DFT results

| compound | space group | system | theory | V/N [Å³/atom] | measured |
|---|---|---|---|---|---|
| SnRu6Mo12Se24 | P-1, no. 2 | - | r²SCAN+rVV10 | 21.1 | - |
| LiScAu2 | Fm-3m | - | r²SCAN+rVV10 | 17.1 | - |
| TlCdF3 | Pm-3m, no. 221 | - | r2SCAN meta-GGA | 17.1 | - |
| TlCu4Ga3Cl16 | Cc, no. 9 | - | r2SCAN meta-GGA | 25.9 | - |
| LaCuBC | P4/nmm, no. 129 | - | r2SCAN meta-GGA | 14.4 | - |
| Ag3TeI | R3 | - | r²SCAN+rVV10 | 26.2 | - |
| MgAl2O4 spinel | Fd-3m | - | r2SCAN meta-GGA | 9.4 | volume 9.87 Å³/atom (diffraction) |
| LiGaO2 | Pna21, no. 33 | - | r²SCAN+rVV10 | 10.6 | volume 10.75 Å³/atom (diffraction) |
| Zn3S2F2 | Cm, no. 8 | - | r2SCAN meta-GGA | 21.5 | - |
| Tl2Pb5Bi2Te10 | R-3m | - | r2SCAN meta-GGA | 34.9 | - |
| fluorite-type UN2 | - | - | r²SCAN+rVV10 | 12.1 | volume 12.40 Å³/atom (diffraction) |
| YAl3C3 | P-31m, no. 162 | - | r2SCAN meta-GGA | 13.3 | - |
| ThRhBC | P4/nmm, no. 129 | - | r2SCAN meta-GGA | 14.2 | - |
| LiMgPd | P4mm | - | r2SCAN meta-GGA | 16.4 | - |
| ZrNi2As | Fm-3m | - | DFT (PBE) | 14.5 | - |
| CsBi3F10 | Fm-3m, no. 225 | - | r2SCAN meta-GGA | 15.8 | - |
| TlHf2ZrS6 | P-62m, no. 189 | - | r2SCAN meta-GGA | 25.3 | - |
| spinel MgSc2Te4 | - | - | r²SCAN+rVV10 | 31.3 | - |
| CuThNSe | R-3m, no. 166 | - | r²SCAN+rVV10 | 18.3 | - |
| RbFeO2 | Fd-3m | - | r²SCAN+U | 19.1 | RbFeO2 (Pbca): volume 16.86 Å³/atom (298 K, diffraction) |
| RbOH | Pnma, no. 62 | - | PBE0 | 17.7 | - |
| BaIrGa | P4/nmm, no. 129 | - | r2SCAN meta-GGA | 24.8 | - |
| Ba2ZnCl6 | P21, no. 4 | - | r²SCAN+rVV10 | 27.0 | - |
| AcPt2Ge | Cmcm, no. 63 | - | r2SCAN meta-GGA | 21.9 | - |
| MoNiP | Pnma, no. 62 | - | r2SCAN meta-GGA | 12.2 | MoNiP (P-62m): volume 12.24 Å³/atom (diffraction) |
| WO2 | P63/mmc, no. 194 | - | r2SCAN meta-GGA | 12.0 | WO2 (P21/c): volume 11.09 Å³/atom (diffraction) |
| ordered RbI0.25Cl0.75 | Im-3m, no. 229 | - | r²SCAN+rVV10 | 33.1 | - |
| Mg2Rh2Al | Immm, no. 71 | - | r2SCAN meta-GGA | 16.5 | - |
| Hf3Si2N6 | P-3m1 | - | r2SCAN meta-GGA | 11.7 | - |
| GaSbO4 | P-421m, no. 113 | - | optB86b-vdW | 11.1 | - |
| TlHfTeSe | P3m1 | - | r²SCAN+rVV10 | 29.5 | - |
| Y3InO6 | Pcca, no. 54 | no spin | r2SCAN meta-GGA | 14.5 | - |